{"compound": "scandium aluminum oxide (ScAl3O6)", "space_group": "R-3", "method": "r²SCAN", "ε(0)": 11.7}
{"compound": "alpha-Li3N", "system": "biaxially strained by +2% in the (0001) plane", "method": "GGA-PBE", "remark": "doubtful", "ε(0)": 11.9, "expt.": "unstrained Li3N (P6/mmm): static permittivity 10.5 (in the basal plane, infrared reflectivity)"}
{"compound": "Li2HOI", "space_group": "Pnma", "method": "GGA-PBEsol", "ε(0)": 4.9}
{"compound": "m-Li2ZrO3", "method": "GGA-PBEsol", "ε(0)": 27.6, "expt.": "static permittivity 14.1 (powder, microwave dielectric measurement)"}